First-principles data

Crystal & Space group & System & lab value & Theory & Calculated smallest direct gap [eV] \\
\hline
trigonal Ge5Si (11-20) surface & #156 & 8.1 Å film with H-terminated surfaces & - & GGA-PBE & 1.258 \\
tetragonal In2AlSb3 (100) surface & #119 & 4.5-Å-thick slab & - & GGA-PBEsol & 1.030 \\
delafossite CuInO2 (11-20) surface & - & 5.0-Å-thick slab & - & GGA-PBEsol & 0.389 \\
low cristobalite (SiO2) & - & (001) slab, 5.3-Å-thick slab & bulk SiO2 (P42/mnm): optical gap = 8.75 eV (single crystal, 290 K, optical absorption threshold) & r²SCAN & 3.934 \\